Task: estimate the PET-OMat-S (machine-learned potential) result for AlB2-type TaB2.
Answer: softest optical mode frequency at q = 0 (negative if unstable) 394.5 1/cm

Task: estimate the r2SCAN result for La2LuNiAl3Ge2 (Amm2) (uniaxial [010] strain of +3%).
Answer: distance from nickel to the furthest atom in its first coordination sphere 3.037 Å and ⟨ε⊥⟩ -0.931 %

Task: estimate the r2SCAN result for Co2AuSn4 (R-3m).
Answer: E_f 0.0 eV per atom

Q: What does M11-L give for HfV3Co4Si4 (Pm)?
A: The calculated energy gap is 0.0 eV.

Q: What does WC give for Ti3Sn (Pm-3m) (-1.6% biaxial strain in the (001) plane) (remark: doubtful: the average over energy may be far from the value at the Fermi level itself, and can even change the other way)?
A: The density of states N(E) averaged over approximately EF ± 0.2 eV is 1.443 states/eV per atom.

Q: What does LDA give for Cs2MoF6 (P-3m1)?
A: The E_f is -2.9 eV per atom.

Q: What does HSE06 give for HfVO4 (C2/m)?
A: The E_f is -3.2 eV per atom.

Q: What does SOGGA give for Ba6Re2N6O (R-3) (+0.8% biaxial strain in the (0001) plane)?
A: The density of states N(E) averaged over approximately EF ± 0.4 eV is 0.550 states/eV per atom and the maximum site-projected spin moment is 0.000 μB.

Q: What does r2SCAN+rVV10 give for PbSnTe2 (P-1) (C2/m order) (remark: doubtful: it includes the strain energy of another functional's geometry)?
A: The E − E(Amm2 ordering) is 1.930 meV atom⁻¹.

Task: estimate the v2-sregTM result for Ti5TaSb2 (P-4m2) (uniaxial [001] strain of +2%) (remark: doubtful: the average over energy may be far from the value at the Fermi level itself, and can even change the other way).
Answer: density of states N(E) averaged over approximately EF ± 0.2 eV 1.549 states/eV per atom

Q: What does r2SCAN+rVV10 give for Mg6TiS8 (Fm-3m)?
A: The average volume per atom is 18 Å^3/atom.

Q: What does r2SCAN+D3(BJ) give for TaSn4S6Se4 (P3m1)?
A: The calculated density is 5.485 g/cm3, the mean nearest-neighbour (NN) spacing is 2.594 Å, the lattice parameter a is 3.664 Å, the c is 30.30 Å and the average distance from the Ta site to its 6 nearest neighbors is 2.576 Å.

Task: estimate the PBEsol result for TaNi2 (Fd-3m).
Answer: average volume per atom 12 Å^3/atom
In experiments on TaNi2 (I4/mmm), the volume is 13.11 Å³/atom (diffraction).

Q: What does PET-OMat-S (machine-learned potential) give for CdO (Fm-3m) ((001) plane strained biaxially by +1%)?
A: The average volume per atom is 14 Å^3/atom.
In experiments on unstrained CdO (Fm-3m), the volume is 12.94 Å³/atom (diffraction).

Q: What does PBEsol give for ZrO2 (Pnma) (under an applied pressure of 3 GPa) (remark: doubtful)?
A: The harmonic average of the effective mass of holes over crystal directions is 1.061 m₀.

Task: estimate the r2SCAN result for Mg2SnO4 (C2/m) (uniaxial [100] strain of +1.5%).
Answer: lattice parameter a 10.97 Å, lattice parameter b 3.164 Å, c 5.121 Å, calculated density 4.771 g/cm3, mean nearest-neighbour (NN) spacing 1.972 Å and minimum first-shell distance around O 1.958 Å
As measured, unstrained Mg2SnO4 (spinel, Fd-3m) has a density of 4.864 g/cm³ (X-ray density).